Calculated properties

| compound | space group | system | theory | remark | result | experiment |
|---|---|---|---|---|---|---|
| monoclinic Pr2C2S | C2/m | - | HSE06 | 4f levels left out | calculated Eg 0.0 eV | - |
| alpha-GeSe | Pnma | - | r2SCAN+D4 | - | theoretical density 5.25 g/cm³; formation energy ΔEcp relative to the most competing phases 18 meV atom⁻¹ | density = 5.56 g/cm³ (orthorhombic) |
| orthorhombic Rh2Sn | Pnma | - | r2SCAN | the magnetic order is undecided | net magnetic moment μ 0.1 μB/atom | - |
| half-Heusler TiPtGe | F-43m | - | r2SCAN+rVV10 | - | average volume per atom 17 Å^3/atom | - |
| NaAuTe | Cmcm | no spin | r2SCAN+rVV10 | - | E_form -0.5 eV/atom | - |
| HfZr2N4 | Cmcm | - | HSE06 | - | calculated direct band gap 0.97 eV; calculated SOC-corrected band gap 0.72 eV | - |
| AlSiTe | R-3m | - | an optimally tuned hybrid (PBE-based, with a spin-orbit correction) | - | min. direct gap minus Eg (optimally tuned hybrid DFT) 0.40 eV | - |
| Mg2As2O7 | C2 | - | r2SCAN+U | - | calculated direct band gap 4.30 eV | - |
| orthorhombic SrCu2GeSe4 | Ama2 | - | r2SCAN+rVV10 | - | average volume per atom 23 Å^3/atom | - |
| rhombohedral InSbSe3 | R3m | - | HSE06 | - | calculated Eg 0.7 eV | InSbSe3 (Pnma): band gap = 0.92 eV (optical measurement) |
| alpha-ThC2 | C2/c | (10-1) surface | r2SCAN+rVV10 | - | E_surf 1.2 J/m2 | - |
| orthorhombic CdZn4Te4S | Imm2 | - | r2SCAN | no self-trapped carrier was found | EST(h⁺) 0.00 eV | - |
| tetragonal LiMg2AlSe4 | I-42m | - | HSE06 | - | calculated Eg 3.8 eV | - |
| ReGe2 | C2/m | (20-1) surface | r2SCAN | - | electron work function 4.6 eV | - |
| TiGeO4 | Cmmm | (100) surface | r2SCAN | - | ionisation energy 7.8 eV | - |
| orthorhombic LaSn5 | Pmma | - | r2SCAN+rVV10 | - | percentage of total facet area from the dominant form in the equilibrium morphology 35 %; elongation of the crystal's equilibrium form 1.05 | - |
| monoclinic Al2Te2Se | Cc | - | DD-r2SCANH with spin-orbit coupling | - | excess of the smallest direct bandgap over the fundamental bandgap at the DD-r2SCANH level 0.09 eV | - |
| Pt5ZnGa2 | Cmmm | - | r2SCAN | - | theoretical density 16.68 g/cm³; formation energy ΔEcp relative to the most competing phases 2 meV atom⁻¹; cohesive energy Ec 5.03 eV/atom; DOS at the Fermi level 0.14 per eV per atom | - |
| ScInS2 | P63/mmc | (0001) surface | r2SCAN | - | ionisation energy 4.7 eV | - |
| Ca2InN | Cmcm | (001) surface | r2SCAN | on (001), next to Ca, In and N, at a higher saddle than the lowest, with the bond at 1.79 Å | r2SCAN transition-state energy for N2 dissociation 1.957 eV | - |
| orthorhombic Au3Zn | Cmce | neutral vacant Zn site | r2SCAN | - | vacancy-induced change in total magnetic moment 0.00 μB | - |
| tetragonal Ti3Cu4 | I4/mmm | - | r2SCAN | the magnetic order is undecided | net magnetic moment μ 0.1 μB/atom | - |
| cubic CdSe | F-43m | - | HSE06 | - | calculated Eg 1.5 eV | band gap = 1.7 eV (zincblende, 300 K) |
| tetragonal NaCaYCdF8 | I-4m2 | - | r2SCAN, quasi-harmonic to first order | - | average linear CTE at 300 K (r2SCAN) 20.4 ppm/°C; mode-averaged Grüneisen parameter at 300 K calculated with the r²SCAN functional 1.85; r2SCAN thermal pressure coefficient at 300 K 5.10 MPa/K | - |